DFT results

## GaB12C2 (R-3m), -1.2% uniaxial strain along [0001]
GGA-PBEsol results
avg. transverse strain εT: 0.106 %

## Fe4N (Pm-3m, cubic), +1% uniaxial strain along [001], other dimensions held
GGA-PBE results
calculated band-gap energy: 0.00 eV

## SiSn (Pm-3m, cubic), at 2 GPa
AM05 results
density of states within about 0.2 eV of the Fermi energy: 0.519 states/eV per atom
average Fermi velocity: 14.90 10⁵ m/s

## W4S3Se4Te (Cm, monoclinic), +1.6% uniaxial strain along [010], other dimensions held
GFN1-xTB (tight binding) results
remark: doubtful
electron band mass: 0.70 m_e

## Sc2GaAl3N6 (Cm), +1% uniaxial strain along [001]
GGA-PBEsol results
remark: doubtful
direction-averaged hole mass mh (harmonic mean): 4.934 m_e

## Ge2STe (Cm, monoclinic)
r²SCAN results
V/N: 24.8 Å³/atom

## SnPt2MoS8 (Cm)
rVV10 results
remark: doubtful: the average over energy may be far from the value at the Fermi level itself, and can even change the other way
density of states within about 0.4 eV of the Fermi energy: 0.320 states/eV per atom

## Pb3Si5 (C222)
GGA-PBEsol results
calculated band-gap energy: 0.00 eV

## Cu2GaInSe4 (I-4, tetragonal), +2.4% biaxial strain in the (001) plane, other dimensions held
PBE0 results
remark: doubtful: it includes the strain energy of another functional's geometry
E(ε) − E(0): -0.955 meV per atom

## GaBNSb (Pmm2, orthorhombic)
revPBE results
density of states within about 0.2 eV of the Fermi energy: 0.194 states/eV per atom

## ZnSnO2 (I4mm, tetragonal)
SevenNet-l3i5+D3(BJ) (machine-learned potential) results
V/N: 16.4 Å³/atom

## cubic LaAlO3 (Pm-3m)
PET-OMAD-S (machine-learned potential) results
V/N: 10.9 Å³/atom
observed: volume 11.11 Å³/atom (diffraction)

## tetragonal PbTiO3, at 7.5 GPa
GGA-PBEsol results
lowest zone-centre optic mode frequency (negative when imaginary): 50.08 cm⁻¹
ε∞ (isotropic average): 7.983
mean long-wavelength refractive index: 2.825
observed: PbTiO3 (P4mm) at ambient pressure: electronic permittivity 7 (300 K), refractive index 2.668 (ceramic, at 633 nm, 300 K, ellipsometry)

## B3SbP4 (P-4m2, tetragonal)
GGA-PBEsol results
V/N: 14.7 Å³/atom

## CaMg5SnGeO2 (Amm2, orthorhombic)
optB88-vdW results
V/N: 17.1 Å³/atom

## SrAl2TiO6 (I-42m, tetragonal)
GGA-PBE results
electron band mass: 1.34 m_e

## PdAuCu2Sn2 (Cmmm, orthorhombic)
PET-OMAD-S (machine-learned potential) results
V/N: 17.0 Å³/atom

## MgZnO2 (P3m1, trigonal), +1.5% biaxial strain in the (0001) plane
GGA-PBEsol results
static dielectric constant: 8.0

## ScCu2InO4 (P-3m1, trigonal), +2% uniaxial strain along [1-100]
GGA-PBE results
V/N: 13.8 Å³/atom

## TiHfSi (P6_3/mmc, hexagonal), +2.4% biaxial strain in the (0001) plane
GGA-PBEsol results
unit cell dimension a: 4.599 Å
length of lattice vector c: 5.494 Å
mass density: 8.398 g/cc
average distance from each atom to its closest neighbor: 2.686 Å
shortest Hf–neighbor distance in the first coordination shell: 2.747 Å
longest center-to-vertex distance in the Hf coordination polyhedron: 2.989 Å

## Sn3S2Se (P-3m1, trigonal), on the lattice of Pb3S2Se
r²SCAN results
average distance from each atom to its closest neighbor: 3.008 Å
Sn-site bond length averaged over the 6 nearest neighbours: 3.021 Å

## SrInAlO4 (R3m)
GGA-PBEsol results
direction-averaged hole mass mh (harmonic mean): 6.293 m_e

## MoFe2B4 (Immm, orthorhombic), +1.5% uniaxial strain along [001], other dimensions held
GGA-PBEsol results
density of states within about 0.2 eV of the Fermi energy: 0.544 states/eV per atom
degree of spin polarisation around EF: -62.89 %
largest on-site spin moment: 0.744 μ_B
E(ε) − E(0): 3.315 meV per atom
longitudinal stress in uniaxial tension (+) or compression (−): 8.675 GPa

## Li8PbO6 (R-3, rhombohedral), +1.6% uniaxial strain along [0001], other dimensions held
GGA-PBE results
electron band mass: 0.65 m_e

## L12 PtCu3
PET-OMat-S (machine-learned potential) results
formation energy from the elements: -0.15 eV atom⁻¹
observed: formation enthalpy -43.19 kJ/mol, or -0.1119 eV/atom (powder, direct synthesis calorimetry)

## Cs2Zn3N2O (P6/mmm)
MACE-MPA-0+D3(BJ) (machine-learned potential) results
lowest zone-centre optic mode frequency (negative when imaginary): -130.9 cm⁻¹

## Co2SiO4 (Fd-3m), +0.5% biaxial strain in the (001) plane
rigid-ion Morse (force field) results
V/N: 9.7 Å³/atom
observed: unstrained Co2SiO4 (Pnma): volume 10.57 Å³/atom (diffraction)

## HfZrCN (R3m, rhombohedral), on the lattice of HfTaCN
DFT-LDA results
average distance from each atom to its closest neighbor: 2.218 Å
Zr-site bond length averaged over the 6 nearest neighbours: 2.242 Å

## InGa3S4 (P3m1, trigonal)
DFT-LDA results
lowest zone-centre optic mode frequency (negative when imaginary): 20.64 cm⁻¹

## InGaNAs (R3m, rhombohedral)
PBE+D3(BJ) results
V/N: 19.3 Å³/atom

## TiSe (Pnma, orthorhombic), +0.8% uniaxial strain along [100]
SevenNet-0 (machine-learned potential) results
E(ε) − E(0): 0.211 meV per atom
longitudinal stress in uniaxial tension (+) or compression (−): 0.459 GPa

## 2H delafossite CuGaO2, +2% biaxial strain in the (0001) plane
r²SCAN results
V/N: 11.2 Å³/atom
observed: unstrained CuGaO2 (R-3m): volume 11.32 Å³/atom (diffraction)